First-principles data

SrGaSiH (space group P3m1)
functional: LAK
volume: 19.3 Å³ per atom
experimental value: volume = 19.00 Å³/atom (diffraction)

defect chalcopyrite CdGa2S4 (space group I-4), at 3 GPa
functional: DFT (LDA)
volume: 20.0 Å³ per atom
experimental value: CdGa2S4 (I-4) at ambient pressure: volume = 22.37 Å³/atom (diffraction)

rock salt tin selenide (space group Fm-3m)
functional: PET-OMAD-S (machine-learned potential)
volume: 26.3 Å³ per atom
experimental value: volume = 27.27 Å³/atom (diffraction)

InGaAsP$_{3}$ (space group P3m1)
functional: DFT-PBEsol
volume: 22.4 Å³ per atom